GGA-PBE predicts that ordered Tl<sub>3</sub>Ta<sub>0.5</sub>Nb<sub>0.5</sub>O<sub>4</sub> in Amm2 has a lattice constant a of 10.85 Å, a lattice constant b of 8.581 Å, a lattice constant c of 7.343 Å, a density of 7.909 g/cm³ and a mean distance to the nearest neighbour of 2.214 Å. PBE+D3(BJ) predicts that MoSeTe in P-6m2 (+0.5% biaxial strain in the (0001) plane) has a lattice constant a of 3.395 Å, a lattice constant c of 13.15 Å, a density of 7.655 g/cm³, a mean distance to the nearest neighbour of 2.624 Å, a shortest distance from Se to its first shell of neighbours of 2.552 Å and a longest distance from Se to its first shell of neighbours of 2.552 Å. GGA-PBEsol predicts that WC-type molybdenum mononitride (+1.5% biaxial strain in the (0001) plane) has a lattice constant a of 2.889 Å, a lattice constant c of 2.800 Å, a density of 9.023 g/cm³, a mean distance to the nearest neighbour of 2.178 Å, a shortest distance from N to its first shell of neighbours of 2.178 Å and a longest distance from N to its first shell of neighbours of 2.178 Å. Experimentally, unstrained MoN (Bh, P-6m2) has a = 2.87, c = 2.81 Å. Experimentally, unstrained MoN (hexagonal) has a density of 9.2 g/cm³ (298 K). GGA-PBEsol gives Ga<sub>2</sub>NP in Cm (+1% uniaxial strain along [001]) a lattice constant a of 12.92 Å, a lattice constant b of 3.508 Å, a lattice constant c of 6.142 Å, a density of 4.955 g/cm³, a mean distance to the nearest neighbour of 2.076 Å and a shortest distance from P to its first shell of neighbours of 2.252 Å. GGA-PBEsol predicts that Mo<sub>2</sub>VN<sub>3</sub> in P-6m2 (+1.6% biaxial strain in the (11-20) plane) has a lattice constant a of 2.825 Å, a lattice constant c of 16.82 Å, a density of 8.251 g/cm³, a mean distance to the nearest neighbour of 2.125 Å, a shortest distance from Mo to its first shell of neighbours of 2.159 Å and a longest distance from Mo to its first shell of neighbours of 2.187 Å. GGA-PBEsol predicts that VNaO<sub>2</sub> in C2/m (+1% biaxial strain in the (001) plane) has a lattice constant a of 5.125 Å, a lattice constant b of 2.935 Å, a lattice constant c of 5.674 Å, a density of 4.332 g/cm³, a mean distance to the nearest neighbour of 2.095 Å and a shortest distance from O to its first shell of neighbours of 2.016 Å. Experiment gives VNaO2 (C2/m) a = 5.176, b = 3.008, c = 5.634 Å (powder, 91.5 K, diffraction, on the paper's own axes). GGA-PBE gives InGa2P3 in Cmc21 (-1% uniaxial strain along [100]) a lattice constant a of 3.938 Å, a lattice constant b of 20.82 Å, a lattice constant c of 6.572 Å, a density of 4.280 g/cm³, a mean distance to the nearest neighbour of 2.409 Å and a shortest distance from Ga to its first shell of neighbours of 2.376 Å. PBE+D3(BJ) gives ordered MoSe<sub>1.25</sub>Te<sub>0.75</sub> in P3m1 a lattice constant a of 3.357 Å, a lattice constant c of 26.18 Å, a density of 7.548 g/cm³ and a mean distance to the nearest neighbour of 2.594 Å. GGA-PBE gives L12 Pt<sub>3</sub>Mn (at 3 GPa) a lattice constant a of 3.910 Å, a density of 17.78 g/cm³, a mean distance to the nearest neighbour of 2.765 Å, a shortest distance from Mn to its first shell of neighbours of 2.765 Å, a longest distance from Mn to its first shell of neighbours of 2.765 Å and a change in volume of -1.345 %. Measurements on Pt3Mn (cP4, Pm-3m) at ambient pressure find a = 3.9 Å. PBE+U predicts that Pb<sub>2</sub>Ir<sub>3</sub>Eu<sub>5</sub> in I2<sub>1</sub>3 has a lattice constant a of 10.41 Å. GGA-PBEsol gives AlNO<sub>4</sub> in P3<sub>1</sub>21 a lattice constant a of 4.412 Å, a lattice constant c of 10.48 Å, a density of 2.959 g/cm³, a mean distance to the nearest neighbour of 1.439 Å and a shortest distance from Al to another atom of 1.787 Å. GGA-PBEsol gives WSnO<sub>5</sub> in I4mm a lattice constant a of 5.300 Å, a lattice constant c of 9.314 Å, a density of 4.856 g/cm³, a mean distance to the nearest neighbour of 1.860 Å, a shortest distance from Sn to its first shell of neighbours of 1.984 Å and a longest distance from Sn to its first shell of neighbours of 2.005 Å. PBE+D3(BJ) predicts that ordered GaSe<sub>0.75</sub>S<sub>0.25</sub> in P3m1 has a lattice constant a of 3.738 Å, a lattice constant c of 15.85 Å, a density of 4.745 g/cm³ and a mean distance to the nearest neighbour of 2.445 Å. r²SCAN predicts that a sheet of In6TeSSe4 has a lattice constant a of 4.065 Å, a lattice constant b of 21.04 Å, a mean distance to the nearest neighbour of 2.639 Å, a height between the outermost atoms of 5.612 Å, a shortest distance from S to its first shell of neighbours of 2.534 Å and a longest distance from S to its first shell of neighbours of 2.554 Å. GGA-PBE gives MoNi<sub>6</sub>Si<sub>6</sub> in P6/mmm (-1.2% biaxial strain in the (0001) plane) a lattice constant a of 4.819 Å, a lattice constant c of 7.572 Å, a density of 6.725 g/cm³, a mean distance to the nearest neighbour of 2.378 Å, a shortest distance from Ni to its first shell of neighbours of 2.345 Å and a longest distance from Ni to its first shell of neighbours of 2.500 Å. PBE+D3(BJ) gives NbMoSe<sub>4</sub> in P-6m2 (+1.6% biaxial strain in the (0001) plane) a lattice constant a of 3.403 Å, a lattice constant c of 12.51 Å, a density of 6.681 g/cm³, a mean distance to the nearest neighbour of 2.572 Å, a shortest distance from Se to its first shell of neighbours of 2.553 Å and a longest distance from Se to its first shell of neighbours of 2.590 Å.